Simulation summary

Calculations on an isolated sheet of WSeTe (Pnnm) (thickness of 2 layers) with rev-vdW-DF2 yield a theoretical smallest direct gap of 1.148 eV.

With HSE06@PBE, we obtain for GaAl2Sb3(0 1 0) (Imm2) (film thickness 6.6 Å) a theoretical smallest direct gap of 0.955 eV.

With PBE0@PBE, we obtain for the (100) surface of HfZrO4 (Pmmn) (7.1 Å film) a theoretical smallest direct gap of 6.211 eV.

With r2SCAN, we obtain for half-Heusler ScNiSb(1 1 0) (film thickness 8.5 Å) a theoretical smallest direct gap of 0.191 eV.

Calculations on an isolated sheet of rhombohedral Bi2Se3 (R-3m) (thickness of 2 layers) with r²SCAN+D3(BJ) yield a theoretical smallest direct gap of 0.847 eV. Measurements on Bi2Se3 (tetradymite-type layered, R-3m) find an optical gap of 0.82 eV (few layers, film, 2 layers, optical absorption).

Calculations on ScAl2N3 (P-3m1) with PBE yield a theoretical smallest direct gap of 2.552 eV.

Calculations on MgZnSSe(11-20) (P3m1) (film thickness 6.0 Å) with PBE0@PBE yield a theoretical smallest direct gap of 4.394 eV.

Calculations on an isolated sheet of γ-InSe (thickness of 3 layers) with HSE06@PBE yield a theoretical smallest direct gap of 1.370 eV. Experimentally, bulk InSe (rhombohedral, R3m) has a smallest direct gap of 1.35 eV.

Calculations on tetragonal CsReO4 (I4_1/amd) with HSE06@PBE yield a theoretical smallest direct gap of 5.944 eV.

Calculations on InAlP2(1 0 0) (P-4m2) (film thickness 18.0 Å) with HSE06@PBE yield a theoretical smallest direct gap of 2.242 eV. As measured, Al0.5In0.5P (alloy, F-43m) has a smallest direct gap of 2.69 eV (film, 5 K).

Calculations on zircon-type HfSiO4(1 1 0) (film thickness 4.7 Å) with revPBE yield a theoretical smallest direct gap of 4.165 eV.

Calculations on a (010)-oriented film of CdAs (thickness: approx. 8 Å) with PBE+D4 yield a theoretical smallest direct gap of 0.686 eV.